| Formula | Symmetry | Functional | Remark | Result | experiment |
|---|---|---|---|---|---|
| Co2GaN3 | Imm2 | r2SCAN | - | maximum magnetic moment on an individual atom 1.56 Bohr magnetons; saturation magnetisation μ_0M_s 0.00 T; abs(P(EF)) 0.00 %; E(lowest non-FM order) − E(FM) -158 meV per magnetic atom | - |
| Al2Bi3CsTi9 | P-3m1 | r2SCAN+rVV10 | the magnetic order is undecided | maximum magnetic moment on an individual atom 0.47 Bohr magnetons; saturation magnetisation μ_0M_s 0.00 T; abs(P(EF)) 0.00 %; E(lowest non-FM order) − E(FM) -2 meV per magnetic atom | - |
| MoO5Sc | C2/c | r2SCAN+U | the magnetic order is undecided | maximum magnetic moment on an individual atom 0.81 Bohr magnetons; saturation magnetisation μ_0M_s 0.10 T; E(lowest non-FM order) − E(FM) 0.0 meV per magnetic atom | - |
| MnNb7S16 | Pmma | r2SCAN+rVV10 | - | maximum magnetic moment on an individual atom 2.31 Bohr magnetons; saturation magnetisation μ_0M_s 0.08 T; abs(P(EF)) 18 %; E(lowest non-FM order) − E(FM) -31 meV per magnetic atom | - |
| Sr2CeIrO6 | P21/c | r2SCAN+U | - | maximum magnetic moment on an individual atom 0.48 Bohr magnetons; saturation magnetisation μ_0M_s 0.08 T; abs(P(EF)) 100 %; E(lowest non-FM order) − E(FM) 5 meV per magnetic atom | - |
| Bi2Ni6O9 | P-3 | r2SCAN+U | - | maximum magnetic moment on an individual atom 1.67 Bohr magnetons; saturation magnetisation μ_0M_s 0.00 T; E(lowest non-FM order) − E(FM) -51 meV per magnetic atom | - |
| CCoMn | P21/c | r2SCAN | - | maximum magnetic moment on an individual atom 2.71 Bohr magnetons; saturation magnetisation μ_0M_s 1.45 T; abs(P(EF)) 52 %; E(lowest non-FM order) − E(FM) 14 meV per magnetic atom | - |
| Ca4Mg2O4Ru | I4/mmm | r2SCAN+rVV10 | the magnetic order is undecided | maximum magnetic moment on an individual atom 0.23 Bohr magnetons; saturation magnetisation μ_0M_s 0.01 T; abs(P(EF)) 29 %; E(lowest non-FM order) − E(FM) 0.0 meV per magnetic atom | - |
| Co2InSc | Pmma | r2SCAN | the magnetic order is undecided | maximum magnetic moment on an individual atom 1.90 Bohr magnetons; saturation magnetisation μ_0M_s 0.00 T; abs(P(EF)) 0.00 %; E(lowest non-FM order) − E(FM) -1 meV per magnetic atom | - |
| NbTe4Zr | P2/m | r2SCAN+D4 | the magnetic order is undecided | maximum magnetic moment on an individual atom 0.29 Bohr magnetons; saturation magnetisation μ_0M_s 0.00 T; abs(P(EF)) 0.00 %; E(lowest non-FM order) − E(FM) -1 meV per magnetic atom | - |
| Y6Sc13Pt45 | R3m | r2SCAN | the magnetic order is undecided | maximum magnetic moment on an individual atom 0.09 Bohr magnetons; saturation magnetisation μ_0M_s 0.01 T; abs(P(EF)) 4 % | - |
| La15Cu16GaO48 | Cm | r2SCAN+U | - | maximum magnetic moment on an individual atom 0.81 Bohr magnetons; saturation magnetisation μ_0M_s 0.00 T | - |
| Co4Sb3Ti3 | Imm2 | r2SCAN | - | maximum magnetic moment on an individual atom 1.50 Bohr magnetons; saturation magnetisation μ_0M_s 0.22 T; abs(P(EF)) 100 %; E(lowest non-FM order) − E(FM) 19 meV per magnetic atom | - |
| Co2Si2Zr | Pbcm | r2SCAN | - | maximum magnetic moment on an individual atom 0.67 Bohr magnetons; saturation magnetisation μ_0M_s 0.14 T; abs(P(EF)) 4 %; E(lowest non-FM order) − E(FM) 7 meV per magnetic atom | - |
| CaO6Si2V | C2/c | r2SCAN+U | - | maximum magnetic moment on an individual atom 2.23 Bohr magnetons; saturation magnetisation μ_0M_s 0.00 T; E(lowest non-FM order) − E(FM) -71 meV per magnetic atom | - |
| Ba5Cl2O9Ru2 | P63/mmc | r2SCAN+rVV10 | - | maximum magnetic moment on an individual atom 1.41 Bohr magnetons; saturation magnetisation μ_0M_s 0.00 T; E(lowest non-FM order) − E(FM) -27 meV per magnetic atom | - |
| BaO6Ru2 | P-31m | r2SCAN | - | maximum magnetic moment on an individual atom 1.38 Bohr magnetons; saturation magnetisation μ_0M_s 0.00 T; E(lowest non-FM order) − E(FM) -254 meV per magnetic atom | - |
| barium ferrate(VI) | Pnma | r2SCAN+U | - | maximum magnetic moment on an individual atom 1.43 Bohr magnetons; saturation magnetisation μ_0M_s 0.00 T; E(lowest non-FM order) − E(FM) -5 meV per magnetic atom | - |
| CrN5Ti4 | C2/m | r2SCAN | - | maximum magnetic moment on an individual atom 2.20 Bohr magnetons; saturation magnetisation μ_0M_s 0.00 T; abs(P(EF)) 0.00 %; E(lowest non-FM order) − E(FM) -41 meV per magnetic atom | - |
| Pb3Ru4O13 | Pmma | r2SCAN | - | maximum magnetic moment on an individual atom 1.08 Bohr magnetons; saturation magnetisation μ_0M_s 0.00 T | - |
| Ba5Cr2Cu2O7Te2 | I4/mmm | r2SCAN | - | maximum magnetic moment on an individual atom 2.27 Bohr magnetons; saturation magnetisation μ_0M_s 0.00 T; E(lowest non-FM order) − E(FM) -2 meV per magnetic atom | - |
| 1T-chromium ditelluride | P-3m1 | r2SCAN+D4 | the magnetic order is undecided | maximum magnetic moment on an individual atom 2.96 Bohr magnetons; saturation magnetisation μ_0M_s 0.38 T; abs(P(EF)) 29 %; E(lowest non-FM order) − E(FM) 2 meV per magnetic atom | saturation moment per atom 0.5667 μB |
| CeCu3Gd11O24Sr | P-1 | HSE06 | the magnetic order is undecided | maximum magnetic moment on an individual atom 6.87 Bohr magnetons; saturation magnetisation μ_0M_s 0.15 T; E(lowest non-FM order) − E(FM) -2 meV per magnetic atom | - |
| Al2CoRh | Fm-3m | r2SCAN+rVV10 | - | maximum magnetic moment on an individual atom 0.91 Bohr magnetons; saturation magnetisation μ_0M_s 0.00 T; abs(P(EF)) 0.00 %; E(lowest non-FM order) − E(FM) -63.7 meV per magnetic atom | - |
| MnSc2O4 | Cmcm | r2SCAN+U | - | maximum magnetic moment on an individual atom 4.20 Bohr magnetons; saturation magnetisation μ_0M_s 0.00 T; E(lowest non-FM order) − E(FM) -22 meV per magnetic atom | - |
| Zn3V5O15 | P-1 | r2SCAN+U | the magnetic order is undecided | maximum magnetic moment on an individual atom 0.70 Bohr magnetons; saturation magnetisation μ_0M_s 0.04 T; E(lowest non-FM order) − E(FM) 0.0 meV per magnetic atom | - |
| CuRhVO6 | P-421m | r2SCAN | - | maximum magnetic moment on an individual atom 0.81 Bohr magnetons; saturation magnetisation μ_0M_s 0.00 T; abs(P(EF)) 0.00 %; E(lowest non-FM order) − E(FM) -56 meV per magnetic atom | - |
| S38Ta6TiV12W | P3 | r2SCAN | - | maximum magnetic moment on an individual atom 1.59 Bohr magnetons; saturation magnetisation μ_0M_s 0.00 T | - |
| KMn4O8 | I4/m | PBEsol | - | maximum magnetic moment on an individual atom 2.12 Bohr magnetons; saturation magnetisation μ_0M_s 0.00 T; abs(P(EF)) 0.00 %; E(lowest non-FM order) − E(FM) -86 meV per magnetic atom | - |
| Ho3Pt | Pnma | r2SCAN | 4f moments left out; the magnetic order is undecided | maximum magnetic moment on an individual atom 0.04 Bohr magnetons; saturation magnetisation μ_0M_s 0.05 T; abs(P(EF)) 16 %; E(lowest non-FM order) − E(FM) 3 meV per magnetic atom | - |
| CaScSb | P4/nmm | PBEsol | the magnetic order is undecided | maximum magnetic moment on an individual atom 0.27 Bohr magnetons; saturation magnetisation μ_0M_s 0.07 T; abs(P(EF)) 18 %; E(lowest non-FM order) − E(FM) 1 meV per magnetic atom | - |
| Mg9O12V2 | C2/m | r2SCAN+U | the magnetic order is undecided | maximum magnetic moment on an individual atom 1.57 Bohr magnetons; saturation magnetisation μ_0M_s 0.21 T; E(lowest non-FM order) − E(FM) 0.0 meV per magnetic atom | - |